How well do first-principles methods describe C28H10F10 (P-1)?

Volume: calculated: r2SCAN+rVV10 11.16 Å³/atom | lab: 11.69 Å³/atom (160 K, diffraction)